Simulation summary

ordered InP0.5As0.5 (space group P-4m2, #115), biaxial ε∥ = +2.4%, (001) plane by GGA-PBEsol -> volume 27.3 Å³ per atom
galena (PbS) (space group Fm-3m) by RPBE -> volume 28.0 Å³ per atom [observed: volume = 26.06 Å³/atom (250 K, diffraction)]
CoNi2Cu3 (space group Pmmm, #47), under uniaxial strain of -1% in the [010] direction by GGA-PBE -> volume 11.4 Å³ per atom
ordered Cd0.4Zn0.6S0.6Se0.4 (space group R3m, #160), under uniaxial strain of +3% in the [0001] direction by MACE-MPA-0+D3(BJ) (machine-learned potential) -> volume 23.4 Å³ per atom